Relaxed structures from a DFT study of interstitial Cu in LiTaO3 (R3c)

They can include metastable forms and reference structures, such as a clean host or a free molecule. Learned potentials proposed many of the starting structures, and made any amorphous part.

A periodic cell (CuLi16O48Ta16, charge +2, atomic moments summing to 1 μB), relaxed in r2SCAN with forces of up to 0.51 eV/Å left:
81
Lattice="5.1374 -8.8982 0 -5.1374 -8.8982 0 -5.1374 -2.9661 -9.201" pbc="T T T"
Li -7.689 -16.291 -9.173
Li -2.591 -16.302 -9.189
Li -5.128 -11.905 -9.182
Ta -7.642 -10.366 -8.526
Ta -2.619 -10.346 -8.533
Ta -5.147 -5.961 -8.518
Ta -5.142 -14.838 -8.359
O -4.211 -19.443 -7.594
O -1.625 -11.745 -7.577
O -4.466 -4.394 -7.577
O -4.132 -16.167 -7.457
O -6.804 -15.029 -7.474
O -1.627 -15.035 -7.512
O -4.485 -13.299 -7.465
O -6.716 -11.696 -7.507
O -4.231 -10.595 -7.527
O -1.958 -8.858 -7.526
O -7.038 -8.844 -7.522
O -4.136 -7.25 -7.524
Li -7.692 -13.358 -6.895
Li -2.596 -13.378 -6.902
Li -0.03 -8.875 -6.899
Li -5.122 -8.898 -6.848
Ta -0.033 -11.808 -6.479
Ta -2.522 -16.352 -6.184
Ta -5.137 -11.829 -6.173
Ta -2.616 -7.424 -6.178
O -0.64 -10.277 -5.355
O -3.54 -17.632 -5.19
O -3.161 -14.764 -5.229
O -6.184 -13.163 -5.227
O -0.949 -13.093 -5.186
O -3.507 -12.057 -5.183
O -5.792 -10.318 -5.216
O -3.587 -8.746 -5.213
O -6.038 -7.62 -5.199
O -0.935 -7.602 -5.218
O -3.237 -5.884 -5.209
O -3.621 -3.141 -5.159
Li -5.137 -14.82 -4.648
Li -2.578 -10.354 -4.63
Li -5.14 -5.948 -4.592
Li -2.555 -1.479 -4.579
Ta -2.614 -13.397 -3.91
Cu -0.014 -11.86 -3.874
Ta -5.141 -8.913 -3.858
Ta -0.028 -8.834 -3.938
Ta -2.529 -4.479 -3.892
O -1.763 -11.831 -2.953
O 0.904 -10.325 -2.959
O -1.669 -18.032 -2.925
O -1.562 -14.648 -2.909
O -4.218 -13.535 -2.913
O 0.93 -13.539 -2.881
O -4.109 -10.235 -2.92
O -1.632 -9.122 -2.94
O -4.506 -7.382 -2.896
O 0.655 -7.364 -2.938
O -1.558 -5.793 -2.923
O -1.95 -2.933 -2.921
Li -2.552 -16.335 -2.307
Li -2.589 -7.435 -2.302
Li -0.009 -2.94 -2.289
Li 0.013 -11.895 -1.705
Ta -0.001 -14.837 -1.562
Ta -2.546 -10.386 -1.584
Ta 2.551 -10.402 -1.581
Ta -0.004 -5.933 -1.596
O -3.57 -11.715 -0.657
O 1.893 -8.845 -0.67
O -1.016 -16.165 -0.623
O -0.616 -13.317 -0.55
O 1.546 -11.689 -0.566
O -0.93 -10.624 -0.567
O -3.171 -8.854 -0.642
O -0.974 -7.272 -0.626
O -3.471 -6.145 -0.632
O 1.648 -6.121 -0.632
O -0.652 -4.409 -0.628
O -0.945 -1.704 -0.637
Li -5.125 -8.909 -0.242

A periodic cell (CuLi38O114Ta38, charge +5), relaxed in r2SCAN with forces of up to 0.10 eV/Å left:
191
Lattice="7.706 10.3812 4.6005 12.8434 -1.483 -4.6005 -5.1374 11.8642 -4.6005" pbc="T T T"
Li 7.715 10.382 -9.154
O 8.35 8.947 -7.533
O 6.157 10.55 -7.535
O 8.65 11.678 -7.516
Li 5.151 8.903 -6.936
Li 10.245 8.876 -6.893
Li 7.667 13.343 -6.869
Ta 10.293 5.908 -6.187
Ta 2.562 10.417 -6.176
Ta 7.748 10.419 -6.215
Ta 10.21 14.799 -6.159
O 12.266 3.039 -5.252
Li 2.568 7.413 -5.254
O 11.903 14.634 -5.264
O 9.296 4.59 -5.21
O 6.811 5.715 -5.219
O 11.963 5.707 -5.232
O 9.647 7.437 -5.213
O 4.515 7.462 -5.231
O 11.834 9.042 -5.238
O 1.551 9.076 -5.23
O 6.734 9.058 -5.229
O -0.94 10.197 -5.23
O 4.219 10.188 -5.23
O 9.37 10.152 -5.23
O 1.918 11.936 -5.219
O 7.074 11.909 -5.223
O 12.203 11.9 -5.232
O 4.133 13.503 -5.213
O 9.282 13.498 -5.217
O 6.796 14.596 -5.241
O 9.638 16.358 -5.197
O 11.835 17.962 -5.196
Li 10.237 2.901 -4.63
Li 7.746 7.384 -4.627
Li 12.778 7.406 -4.59
Li 0.003 11.912 -4.627
Li 5.125 11.869 -4.575
Li 10.271 11.851 -4.554
Li 7.697 16.304 -4.576
Li 12.85 16.308 -4.574
Ta 5.237 8.929 -3.977
Ta -0.081 8.966 -3.977
Ta 10.269 -0.01 -3.891
Ta 7.739 4.443 -3.88
Ta 12.754 4.358 -3.924
Ta 10.304 8.866 -3.917
Ta 7.673 13.34 -3.856
Ta -2.559 13.386 -3.917
Ta 2.554 13.374 -3.879
Ta 12.839 13.354 -3.892
Ta 15.432 17.769 -3.855
Ta 10.273 17.793 -3.802
O 10.911 1.546 -2.959
O 3.314 5.943 -2.969
O 13.762 5.928 -3.022
O 0.921 7.502 -2.969
O 11.345 7.532 -2.969
O 3.468 8.795 -2.968
O 13.866 12.021 -2.959
O -1.923 14.954 -2.97
O 3.477 17.57 -2.96
O 8.626 -0.215 -2.936
O 5.789 1.537 -2.903
O 3.583 3.126 -2.93
O 8.731 3.122 -2.92
O 13.84 3.126 -2.933
O 6.082 4.222 -2.923
O 11.22 4.287 -2.89
O 8.34 5.985 -2.914
O 6.103 7.588 -2.909
O -1.654 8.678 -2.929
O 8.63 8.691 -2.939
O 13.769 8.694 -2.931
O 0.646 10.387 -2.91
O 5.774 10.436 -2.931
O 10.926 10.393 -2.916
O 16.082 10.386 -2.896
O -1.569 12.025 -2.939
O 8.713 12.021 -2.933
O 3.574 12.051 -2.923
O 0.919 13.125 -2.912
O 6.046 13.141 -2.903
O 11.196 13.117 -2.934
O 16.32 13.119 -2.922
O 3.203 14.898 -2.924
O 8.338 14.877 -2.93
O 13.481 14.879 -2.938
O 0.954 16.468 -2.895
O 6.146 16.474 -2.937
O 11.263 16.472 -2.87
O 16.418 16.459 -2.903
O 8.634 17.599 -2.87
O 13.769 17.577 -2.929
O 10.923 19.311 -2.87
Li -0.108 5.863 -2.408
Li 5.244 5.869 -2.417
Li 2.564 10.503 -2.416
Li 7.716 1.489 -2.277
Li 7.702 10.414 -2.294
Li 12.858 10.411 -2.269
Li 5.124 14.832 -2.28
Li 10.272 14.811 -2.336
Li 15.415 14.816 -2.277
Li 7.69 19.286 -2.335
Li 10.282 5.943 -2.239
Li -0.016 14.828 -2.241
Ta 2.567 7.413 -2.097
Li 15.413 5.929 -1.754
Ta 0.026 2.899 -1.641
Ta 10.267 2.935 -1.566
Ta 5.147 2.991 -1.587
Ta 18.036 7.372 -1.558
Ta 7.748 7.467 -1.64
Ta 12.85 7.481 -1.557
Ta 10.287 11.804 -1.614
Ta -0.07 11.871 -1.64
Ta 5.108 11.857 -1.586
Ta 15.389 11.881 -1.565
Ta 2.596 16.32 -1.564
Ta 7.674 16.286 -1.575
Ta 12.879 16.296 -1.575
Ta 5.079 20.777 -1.614
O 11.859 6.1 -0.663
O 17.335 8.921 -0.663
O 1.634 11.578 -0.651
O 1.931 0.071 -0.628
O 4.143 1.669 -0.614
O 1.66 2.761 -0.636
O 6.786 2.786 -0.61
O 4.486 4.539 -0.632
O 9.655 4.496 -0.64
O 6.644 6.139 -0.65
O 9.341 7.205 -0.632
O 14.486 7.198 -0.596
O 12.187 8.936 -0.615
O 7.052 8.954 -0.638
O 4.1 10.511 -0.63
O 9.246 10.534 -0.628
O 14.382 10.541 -0.639
O 19.552 10.55 -0.631
O 11.916 11.643 -0.624
O 17.049 11.632 -0.642
O 6.755 11.651 -0.614
O 4.466 13.38 -0.61
O 9.616 13.364 -0.629
O 14.766 13.395 -0.613
O 1.55 15.009 -0.64
O 6.684 14.969 -0.617
O 11.852 14.976 -0.629
O 4.219 16.105 -0.613
O 9.343 16.083 -0.631
O 7.045 17.837 -0.631
O 1.939 17.864 -0.64
O 4.127 19.449 -0.622
O 1.646 20.566 -0.616
O 1.747 6.176 -0.537
O 4.049 7.32 -0.536
O 1.908 8.743 -0.538
Li 2.607 4.394 0.008
Li 7.784 4.438 0.003
Li 10.265 8.902 0.047
Li 15.411 8.904 0.026
Li 5.163 8.954 0.01
Li 7.662 13.322 -0.027
Li 2.536 13.414 0.002
Li 12.854 13.351 0.025
Li 5.134 17.782 0.025
Cu 2.568 7.413 0.599
Ta 10.252 14.724 0.623
Ta 5.258 5.898 0.675
Ta 10.284 5.928 0.709
Ta 7.663 10.367 0.683
Ta 12.853 10.41 0.744
Ta 2.535 10.499 0.675
Ta 5.118 14.801 0.721
O 3.394 5.987 1.582
O 3.391 8.842 1.579
O 5.988 10.134 1.631
O 5.783 7.453 1.669
O 10.898 7.471 1.666
O 8.675 9.065 1.685
O 13.852 9.066 1.672
O 11.191 10.17 1.669
O 8.348 11.905 1.662
O 6.15 13.511 1.689
O 8.658 14.644 1.692
O 5.754 16.346 1.679
Li 7.726 7.381 2.332
Li 10.307 11.847 2.307
Li 5.143 11.848 2.362

A periodic cell (CuLi16O48Ta16, charge +5), relaxed in r2SCAN with forces of up to 0.29 eV/Å left:
81
Lattice="5.1374 -8.8982 0 -5.1374 -8.8982 0 -5.1374 -2.9661 -9.201" pbc="T T T"
Ta -5.192 -14.752 -8.543
Ta -7.659 -10.355 -8.536
Ta -5.084 -5.891 -8.546
Ta -2.554 -10.399 -8.384
O -4.177 -16.135 -7.578
O -1.646 -14.991 -7.635
O -4.092 -7.213 -7.572
O -4.472 -4.344 -7.59
O -4.159 -19.453 -7.522
O -6.785 -14.997 -7.5
O -4.495 -13.274 -7.53
O -6.686 -11.68 -7.541
O -4.218 -10.548 -7.481
O -6.997 -8.82 -7.54
O -1.896 -8.846 -7.475
O -1.561 -11.71 -7.427
Li -7.728 -13.31 -7.011
Li -2.552 -13.348 -7.025
Li -5.085 -8.823 -7.032
Li 0.011 -8.888 -6.861
Ta -2.634 -16.235 -6.455
Ta -5.157 -11.856 -6.283
Ta 0.119 -11.815 -6.246
Ta -2.559 -7.444 -6.237
O -3.136 -14.748 -5.272
O -6.118 -13.223 -5.263
O -3.474 -12.018 -5.263
O -3.622 -8.705 -5.257
O -3.423 -3.19 -5.254
O -3.499 -17.493 -5.23
O -0.83 -13.304 -5.172
O -5.84 -10.324 -5.236
O -0.542 -10.314 -5.242
O -0.948 -7.584 -5.211
O -6.043 -7.414 -5.161
O -3.389 -5.905 -5.171
Li -5.073 -14.859 -4.666
Li -2.486 -10.285 -4.643
Li 2.479 -10.34 -4.643
Cu 0.015 -14.819 -4.295
Ta -2.631 -13.192 -3.993
Ta -5.181 -9.019 -3.983
Li -2.596 -16.249 -3.89
Ta 0.02 -8.869 -3.907
Ta -2.408 -4.413 -3.943
O -1.472 -14.709 -3.074
O 0.867 -13.63 -3.058
O -4.522 -7.244 -3.059
O -1.903 -11.754 -2.981
O 1.05 -10.179 -2.961
O -1.617 -9.064 -2.952
O 0.794 -7.345 -2.955
O -1.668 -17.882 -2.937
O -4.11 -13.556 -2.92
O -4.141 -10.148 -2.925
O -1.498 -5.751 -2.946
O -1.934 -2.933 -2.914
Li 0.005 -11.794 -2.412
Li -2.504 -7.371 -2.398
Li 0.024 -2.953 -2.195
Li 2.57 -7.498 -1.814
Ta 2.559 -10.358 -1.587
Ta -2.544 -10.322 -1.616
Ta 0.066 -5.943 -1.587
Ta 0.002 -14.817 -1.437
O -0.704 -13.274 -0.654
O 1.529 -11.685 -0.671
O -3.547 -11.647 -0.67
O -3.195 -8.768 -0.678
O -0.552 -4.384 -0.678
O -0.906 -1.684 -0.688
O -0.97 -16.166 -0.581
O -0.918 -10.536 -0.625
O 1.969 -8.849 -0.553
O -0.972 -7.234 -0.64
O 1.703 -6.177 -0.6
O -3.461 -6.052 -0.63
Li -2.474 -4.354 -0.201
Li 0.03 -8.861 -0.11
Li -5.095 -8.94 -0.032
Li 2.503 -4.43 -0.02

A periodic cell (CuLi38O114Ta38, charge +5), relaxed in r2SCAN:
191
Lattice="7.706 10.3812 4.6005 12.8434 -1.483 -4.6005 -5.1374 11.8642 -4.6005" pbc="T T T"
O 8.371 8.98 -7.556
O 6.17 10.547 -7.551
O 8.6 11.782 -7.533
Li 5.143 8.912 -6.883
Li 10.283 8.883 -6.844
Li 7.682 13.247 -6.425
Ta 10.201 5.938 -6.248
Ta 2.571 10.391 -6.171
Ta 7.719 10.383 -6.191
Ta 10.28 14.825 -6.048
O 11.976 5.732 -5.292
O 12.191 11.949 -5.262
O 11.827 17.935 -5.255
O 11.936 0.252 -5.2
O 12.233 2.984 -5.228
O 9.287 4.615 -5.215
O 6.789 5.698 -5.224
O 4.511 7.468 -5.228
O 9.646 7.455 -5.235
O 1.581 9.072 -5.205
O 6.719 9.069 -5.23
O 11.835 9.076 -5.237
O -0.929 10.191 -5.209
O 4.227 10.174 -5.227
O 9.362 10.166 -5.245
O 1.933 11.933 -5.241
O 7.085 11.901 -5.189
O 4.14 13.509 -5.231
O 9.283 13.485 -5.217
O 6.82 14.591 -5.227
O 11.938 14.658 -5.237
O 9.6 16.361 -5.249
Li 10.256 2.962 -4.623
Li 2.586 7.408 -4.634
Li 7.71 7.394 -4.61
Li 12.857 7.478 -4.602
Li 0.043 11.857 -4.577
Li 5.138 11.852 -4.576
Li 7.679 16.317 -4.555
Li 12.867 16.336 -4.553
Li 10.291 11.836 -4.549
Ta 12.753 4.561 -4
Ta -2.609 13.205 -3.977
Ta 10.28 -0.001 -3.883
Li 12.814 1.493 -3.897
Ta 7.709 4.433 -3.882
Ta 0.005 8.904 -3.877
Ta 5.172 8.917 -3.913
Ta 10.312 8.898 -3.9
Ta 2.567 13.348 -3.88
Ta 12.871 13.323 -3.862
Ta 10.287 17.83 -3.867
Ta 15.404 17.836 -3.909
Ta 7.68 13.34 -3.79
O 13.922 3.042 -3.08
O -1.945 14.987 -3.067
O 3.567 3.119 -2.951
O 3.228 5.986 -2.955
O 3.475 17.586 -2.955
O 8.669 -0.183 -2.908
O 5.773 1.519 -2.905
O 11.05 1.524 -2.933
O 8.758 3.113 -2.938
O 6.054 4.244 -2.89
O 11.255 4.228 -2.928
O 8.35 5.964 -2.922
O 13.506 5.952 -2.94
O 1.007 7.569 -2.893
O 6.151 7.584 -2.939
O 11.289 7.559 -2.948
O -1.641 8.684 -2.929
O 3.503 8.689 -2.913
O 8.632 8.688 -2.927
O 13.754 8.672 -2.942
O 0.626 10.449 -2.924
O 5.775 10.441 -2.927
O 10.923 10.421 -2.933
O 16.05 10.412 -2.915
O 3.563 12.033 -2.921
O 8.711 12.016 -2.906
O 13.854 12.01 -2.921
O -1.602 12.065 -2.905
O 0.905 13.136 -2.941
O 11.205 13.131 -2.938
O 16.322 13.138 -2.931
O 6.04 13.159 -2.89
O 3.198 14.894 -2.948
O 8.366 14.878 -2.912
O 13.489 14.878 -2.938
O 0.97 16.468 -2.934
O 6.148 16.478 -2.933
O 11.289 16.484 -2.941
O 16.411 16.476 -2.931
O 8.636 17.592 -2.936
O 13.782 17.599 -2.926
O 10.937 19.347 -2.936
Li -0.032 5.956 -2.448
Li 5.152 5.966 -2.436
Li 7.724 1.476 -2.275
Li 10.279 5.928 -2.252
Li 15.385 5.966 -2.285
Li 2.565 10.4 -2.287
Li 7.706 10.4 -2.286
Li 12.851 10.368 -2.286
Li 0.039 14.821 -2.297
Li 5.122 14.844 -2.304
Li 10.293 14.832 -2.285
Li 15.378 14.818 -2.274
Li 7.736 19.263 -2.279
Ta 5.145 2.89 -1.651
Ta 2.63 7.457 -1.65
Ta 10.291 2.933 -1.584
Ta 12.851 7.394 -1.593
Ta 17.96 7.419 -1.587
Ta 7.752 7.453 -1.65
Ta 5.113 11.847 -1.565
Ta 0.03 11.885 -1.574
Ta 10.296 11.858 -1.581
Ta 15.434 11.854 -1.574
Ta 2.526 16.325 -1.61
Ta 7.713 16.328 -1.579
Ta 12.857 16.328 -1.6
Ta 5.175 20.707 -1.64
O 1.876 0.082 -0.667
O 6.684 6.031 -0.674
O 4.099 1.643 -0.63
O 6.746 2.776 -0.618
O 1.67 2.948 -0.556
O 4.282 4.459 -0.583
O 9.671 4.479 -0.639
O 1.701 5.93 -0.589
O 11.834 6.092 -0.638
O 4.236 7.199 -0.639
O 9.344 7.19 -0.634
O 14.5 7.196 -0.643
O 1.929 8.9 -0.615
O 7.064 8.921 -0.614
O 12.208 8.932 -0.625
O 17.375 8.961 -0.625
O 4.112 10.525 -0.628
O 9.27 10.542 -0.628
O 14.425 10.537 -0.613
O 6.77 11.65 -0.618
O 11.938 11.644 -0.623
O 1.646 11.653 -0.616
O 17.092 11.651 -0.635
O 4.473 13.396 -0.628
O 9.646 13.396 -0.644
O 14.781 13.378 -0.605
O 1.559 14.995 -0.637
O 6.69 15.008 -0.632
O 11.848 14.992 -0.645
O 4.203 16.129 -0.645
O 9.363 16.114 -0.64
O 1.935 17.856 -0.638
O 7.079 17.864 -0.628
O 4.138 19.458 -0.631
O 1.644 20.54 -0.643
Li 7.716 13.36 -0.183
Li 7.759 4.403 -0.008
Li 5.124 8.926 0.016
Li 10.267 8.896 -0.013
Li 15.415 8.893 0.025
Li 20.48 8.885 -0.038
Li 2.567 13.34 0.03
Li 12.842 13.339 -0.036
Li 5.156 17.826 -0.018
Cu 2.562 4.438 0.305
Ta 5.263 5.964 0.615
Ta 5.065 14.891 0.638
Ta 10.268 5.903 0.704
Ta 12.849 10.335 0.684
Ta 2.565 10.371 0.728
Ta 7.704 10.355 0.694
Ta 10.315 14.839 0.671
O 3.391 5.642 1.53
O 6.094 13.488 1.63
O 8.613 14.66 1.61
O 5.754 7.421 1.678
O 10.925 7.457 1.677
O 3.58 9.047 1.674
O 8.718 9.063 1.671
O 13.873 9.055 1.671
O 6.065 10.153 1.674
O 11.21 10.164 1.674
O 8.385 11.915 1.672
O 5.77 16.35 1.666
Li 10.311 11.836 2.159
Li 7.722 7.42 2.342
Li 5.095 11.831 2.301
Ta 7.619 13.393 2.758

A periodic cell (CuLi38O114Ta38, charge +4, atomic moments summing to 0.9 μB), relaxed in r2SCAN:
191
Lattice="7.706 10.3812 4.6005 12.8434 -1.483 -4.6005 -5.1374 11.8642 -4.6005" pbc="T T T"
O 8.364 8.979 -7.542
O 6.154 10.546 -7.537
O 8.586 11.778 -7.526
Li 5.133 8.911 -6.873
Li 10.279 8.895 -6.837
Li 7.689 13.268 -6.419
Ta 10.208 5.938 -6.229
Ta 2.562 10.394 -6.162
Ta 7.71 10.386 -6.182
Ta 10.281 14.852 -6.066
O 11.973 5.72 -5.282
O 12.232 2.976 -5.217
O 9.28 4.615 -5.209
O 6.785 5.704 -5.216
O 4.503 7.47 -5.223
O 9.641 7.454 -5.221
O 1.573 9.073 -5.196
O 6.71 9.071 -5.222
O 11.825 9.078 -5.23
O -0.935 10.186 -5.203
O 4.217 10.177 -5.216
O 9.351 10.169 -5.233
O 1.923 11.934 -5.229
O 7.079 11.907 -5.185
O 12.185 11.948 -5.246
O 4.133 13.509 -5.225
O 9.276 13.504 -5.219
O 6.805 14.597 -5.214
O 11.929 14.648 -5.227
O 9.589 16.363 -5.222
O 11.826 17.947 -5.235
Li 10.258 2.962 -4.619
Li 2.579 7.412 -4.613
Li 7.706 7.399 -4.588
Li 12.843 7.47 -4.588
Li 10.279 11.848 -4.551
Li 0.025 11.865 -4.567
Li 5.133 11.856 -4.568
Li 12.858 16.333 -4.554
Li 7.675 16.319 -4.544
Ta 12.759 4.544 -3.976
Ta -2.625 13.226 -3.979
Ta 10.269 -0.001 -3.874
Li 12.811 1.487 -3.885
Ta 7.702 4.433 -3.874
Ta 0 8.903 -3.865
Ta 5.161 8.913 -3.901
Ta 10.293 8.899 -3.883
Ta 12.859 13.327 -3.857
Ta 2.561 13.351 -3.87
Ta 10.279 17.829 -3.858
Ta 15.401 17.833 -3.895
Ta 7.683 13.347 -3.789
O 13.914 3.055 -3.068
O -1.959 15.007 -3.092
O 8.652 -0.18 -2.898
O 5.759 1.527 -2.897
O 11.04 1.525 -2.924
O 3.559 3.127 -2.937
O 8.746 3.113 -2.93
O 6.05 4.246 -2.885
O 11.242 4.233 -2.92
O 3.223 5.989 -2.945
O 8.345 5.963 -2.913
O 13.501 5.954 -2.93
O 0.999 7.57 -2.883
O 6.143 7.58 -2.933
O 11.285 7.563 -2.939
O -1.647 8.69 -2.917
O 3.497 8.687 -2.903
O 8.624 8.68 -2.917
O 13.751 8.675 -2.93
O 5.769 10.438 -2.921
O 10.917 10.423 -2.922
O 16.044 10.416 -2.907
O 0.618 10.452 -2.917
O 3.559 12.033 -2.916
O 8.707 12.017 -2.904
O 13.845 12.012 -2.913
O -1.606 12.085 -2.898
O 0.903 13.142 -2.929
O 11.197 13.134 -2.927
O 16.316 13.14 -2.921
O 6.041 13.158 -2.886
O 3.198 14.893 -2.934
O 8.362 14.882 -2.902
O 13.483 14.879 -2.927
O 0.98 16.475 -2.926
O 6.145 16.478 -2.925
O 11.283 16.486 -2.931
O 16.41 16.48 -2.919
O 3.476 17.588 -2.939
O 8.629 17.598 -2.92
O 13.777 17.6 -2.915
O 10.925 19.349 -2.923
Li -0.038 5.944 -2.411
Li 5.144 5.963 -2.376
Li 7.707 1.481 -2.264
Li 15.397 5.958 -2.281
Li 2.557 10.4 -2.275
Li 7.701 10.39 -2.28
Li 12.843 10.369 -2.271
Li 0.019 14.831 -2.303
Li 5.12 14.845 -2.285
Li 10.288 14.834 -2.275
Li 15.379 14.822 -2.267
Li 7.726 19.27 -2.266
Li 10.273 5.933 -2.247
Ta 5.133 2.916 -1.624
Ta 10.282 2.938 -1.576
Ta 7.727 7.428 -1.623
Ta 12.845 7.398 -1.582
Ta 17.957 7.424 -1.575
Ta 2.619 7.453 -1.629
Ta 0.011 11.886 -1.566
Ta 5.11 11.85 -1.561
Ta 10.286 11.859 -1.571
Ta 15.421 11.857 -1.566
Ta 2.533 16.323 -1.592
Ta 7.706 16.33 -1.569
Ta 12.851 16.326 -1.589
Ta 5.164 20.709 -1.626
O 6.663 6.047 -0.658
O 1.873 0.059 -0.648
O 4.093 1.642 -0.632
O 1.607 2.848 -0.596
O 6.742 2.779 -0.608
O 4.298 4.468 -0.575
O 9.657 4.48 -0.629
O 1.705 5.937 -0.581
O 11.828 6.092 -0.63
O 4.227 7.21 -0.622
O 9.336 7.189 -0.625
O 14.494 7.201 -0.631
O 1.918 8.905 -0.606
O 7.053 8.921 -0.613
O 12.202 8.934 -0.615
O 17.358 8.962 -0.612
O 4.106 10.527 -0.623
O 9.263 10.539 -0.626
O 14.414 10.539 -0.605
O 19.601 10.621 -0.598
O 6.765 11.646 -0.618
O 11.929 11.647 -0.614
O 1.637 11.654 -0.609
O 17.075 11.656 -0.62
O 4.467 13.396 -0.623
O 9.638 13.398 -0.634
O 14.768 13.383 -0.6
O 1.556 14.996 -0.624
O 6.686 15.007 -0.626
O 11.841 14.993 -0.635
O 4.202 16.122 -0.633
O 9.357 16.119 -0.63
O 1.929 17.857 -0.624
O 7.069 17.862 -0.615
O 4.131 19.451 -0.623
O 1.638 20.548 -0.624
Li 7.705 13.355 -0.145
Li 7.729 4.423 0.013
Li 5.116 8.926 0.024
Li 10.262 8.894 -0.002
Li 15.404 8.896 0.038
Li 20.474 8.887 -0.02
Li 2.56 13.343 0.037
Li 12.833 13.341 -0.01
Li 5.146 17.816 0
Cu 2.558 4.452 0.285
Ta 10.262 5.906 0.712
Ta 5.221 5.974 0.675
Ta 7.694 10.346 0.698
Ta 12.84 10.349 0.704
Ta 2.558 10.376 0.734
Ta 10.303 14.844 0.685
Ta 5.075 14.872 0.667
O 3.446 5.715 1.635
O 6.097 13.49 1.635
O 8.606 14.658 1.621
O 5.777 7.448 1.69
O 10.92 7.456 1.683
O 3.578 9.054 1.682
O 8.711 9.057 1.675
O 13.86 9.059 1.684
O 6.059 10.166 1.687
O 11.198 10.167 1.683
O 8.374 11.907 1.658
O 5.765 16.354 1.673
Li 10.294 11.85 2.207
Li 5.101 11.846 2.32
Li 7.719 7.418 2.352
Ta 7.647 13.367 2.792

A periodic cell (CuLi16O48Ta16, charge +4, atomic moments summing to 0.9 μB), relaxed in r2SCAN with forces of up to 0.11 eV/Å left:
81
Lattice="5.1374 -8.8982 0 -5.1374 -8.8982 0 -5.1374 -2.9661 -9.201" pbc="T T T"
Li -2.584 -16.338 -9.147
Li -5.197 -11.856 -9.137
Cu -2.576 -13.349 -8.537
Ta -7.749 -10.377 -8.452
Ta -2.613 -10.287 -8.471
Ta -5.066 -5.978 -8.495
Ta -5.254 -14.868 -8.444
O -1.774 -14.82 -7.576
O -1.735 -11.923 -7.562
O -4.25 -19.525 -7.461
O -4.185 -16.12 -7.467
O -6.847 -15.018 -7.467
O -4.388 -13.312 -7.505
O -4.214 -10.596 -7.477
O -1.921 -8.86 -7.47
O -7.128 -8.822 -7.473
O -4.19 -7.29 -7.467
O -4.536 -4.431 -7.492
O -6.725 -11.664 -7.438
Li -5.224 -8.917 -6.895
Li 0 -8.923 -6.882
Li -2.597 -4.405 -6.889
Li -2.616 -13.328 -6.294
Ta -2.606 -7.425 -6.161
Ta -2.644 -16.297 -6.139
Ta -5.138 -11.862 -6.14
Ta -0.023 -11.93 -6.143
Li -7.731 -10.392 -5.373
O -3.614 -17.629 -5.204
O -6.165 -13.204 -5.219
O -0.686 -10.355 -5.241
O -5.793 -10.328 -5.195
O -3.583 -8.752 -5.18
O -6.091 -7.599 -5.237
O -0.964 -7.619 -5.185
O -3.264 -5.912 -5.181
O -3.531 -3.206 -5.198
O -3.222 -14.778 -5.125
O -1.055 -13.18 -5.131
O -3.536 -12.086 -5.11
Li -0.071 -14.828 -4.555
Li -2.587 -10.422 -4.554
Li -0.01 -5.923 -4.565
Ta -5.113 -8.876 -3.923
Ta -0.083 -8.883 -3.916
Ta -2.608 -4.533 -3.914
Ta -2.607 -13.345 -3.74
O -1.707 -17.881 -2.922
O 0.946 -13.539 -2.864
O 0.9 -10.292 -2.902
O -4.207 -10.176 -2.858
O -1.7 -9.114 -2.907
O 0.594 -7.425 -2.882
O -4.52 -7.344 -2.906
O -1.592 -5.807 -2.894
O -1.851 -2.969 -2.927
O -1.579 -14.642 -2.803
O -4.243 -13.589 -2.809
O -1.977 -11.803 -2.824
Li -2.628 -16.205 -2.354
Li -5.084 -11.889 -2.312
Li -0.108 -11.928 -2.294
Li -2.613 -7.426 -2.272
Ta 2.572 -10.388 -2.01
Ta 0.026 -14.879 -1.556
Ta -2.583 -10.31 -1.561
Ta -0.11 -5.978 -1.563
O -0.571 -13.24 -0.614
O -3.644 -11.686 -0.607
O -3.259 -8.827 -0.578
O -1.04 -7.3 -0.567
O 1.618 -6.253 -0.616
O -3.488 -6.129 -0.573
O -1.022 -1.663 -0.595
O -1.001 -16.138 -0.533
O 1.686 -11.578 -0.474
O -0.98 -10.57 -0.538
O 1.949 -9.038 -0.487
O -0.668 -4.449 -0.543
Li -2.571 -13.357 -0.259
Li 5.13 -8.892 -0.002
